Simulation summary

Ba2YNbO6 (Fm-3m), (110) surface, 12.0 Å film
functional: LAK
calculated E_g (direct): 2.681 eV
measured: bulk Ba2YNbO6 (Fm-3m): band gap 3.8 eV (powder, diffuse reflectance)

zincblende CdTe
functional: PET-MAD-S 1.6+D3(BJ) (machine-learned potential)
bulk elastic modulus: 40 GPa
measured: bulk modulus 42.4 GPa (cubic, 298 K)